Ni4SnSi (P-6m2)
functional: PBE
theoretical band gap: 0.00 eV

ScAlN$_2$ (P4/mmm), +1% biaxial strain in the (001) plane
functional: GW (G0W0@PBE)
theoretical band gap: 1.79 eV

clinopyroxene magnesium metagermanate
functional: PBEsol
theoretical band gap: 2.62 eV
measured: MgGeO3 (Pbca): optical gap = 5.68 eV (polycrystal, 295 K, diffuse reflectance)

Sc$_3$Ta$_3$Al$_2$N$_2$ (Amm2), +2% uniaxial strain along [100]
functional: PBEsol
theoretical band gap: 0.00 eV

HfTiVTe$_6$ (P3m1), on the lattice of HfZrVTe6
functional: optB88-vdW
theoretical band gap: 0.00 eV

Ru$_3$Pt (Pmm2), +1.6% uniaxial strain along [010]
functional: PBE+SOC
theoretical band gap: 0.00 eV

As$_2$Sb$_2$SeTe$_5$ (Pm), -1% biaxial strain in the (001) plane
functional: PBE+D3(BJ)
remark: doubtful: the k-points may have missed a band edge, or a crossing of bands
theoretical band gap: 0.25 eV

Y2TaPO8 (Cm)
functional: PBE
theoretical band gap: 2.78 eV

cubic LAO, +2.25% shear strain between [001] and [110]
functional: r2SCAN
theoretical band gap: 3.92 eV
measured: unstrained LaAlO3 (phase not stated): band gap = 5.8 eV

HfNbN2 (C2/m), +1.2% uniaxial strain along [100]
functional: PBEsol
theoretical band gap: 0.00 eV

Ca$_2$HfSnO$_6$ (I4mm), at 6 GPa
functional: LDA
theoretical band gap: 3.75 eV

silicon carbide (P3m1)
functional: revPBE
theoretical band gap: 1.80 eV
measured: SiC (6H): band gap = 3.03 eV (indirect; same value listed for 0 K and room temperature)

Ga4Al3As7 (Cm), Cm order with 52% unlike pairs
functional: HSE06@PBE
theoretical band gap: 1.81 eV

α-silicon nitride, -0.8% uniaxial strain along [0001]
functional: GFN1-xTB (tight binding)
theoretical band gap: 4.71 eV
measured: unstrained Si3N4 (P31c): optical gap = 5.6 eV (powder, diffuse reflectance edge)

hafnium silicate (F-43m)
functional: HSE06
theoretical band gap: 6.36 eV
measured: HfSiO4 (amorphous): band gap = 6.0 eV

SnGeSi14 (P-42m)
functional: HSE06
theoretical band gap: 0.84 eV

GaYN2 (P3m1)
functional: GW (G0W0@PBE)
theoretical band gap: 1.31 eV

cubic perovskite sodium niobate
functional: GW (G0W0@PBE)
theoretical band gap: 2.60 eV
measured: band gap = 3.29 eV (cubic perovskite)

SnBi$_5$ (P-62m)
functional: PBE
theoretical band gap: 0.00 eV

cubic lithium sulfide, +3.6% biaxial strain in the (110) plane, other dimensions held
functional: PBE0@PBE
theoretical band gap: 4.95 eV

TlGeI3 (R3m)
functional: GW (G0W0@PBE)
theoretical band gap: 1.44 eV

Si (Pm-3m), started as R-3m
functional: SCC-DFTB (tight binding)
theoretical band gap: 0.00 eV
measured: Si (adamantine, Fd-3m): band gap = 1.12 eV (300 K)

Sb$_2$FeGaO$_6$ (R3)
functional: HSE06
theoretical band gap: 2.77 eV

CoPt$_2$Si$_6$ (I4/mmm)
functional: LDA
theoretical band gap: 0.00 eV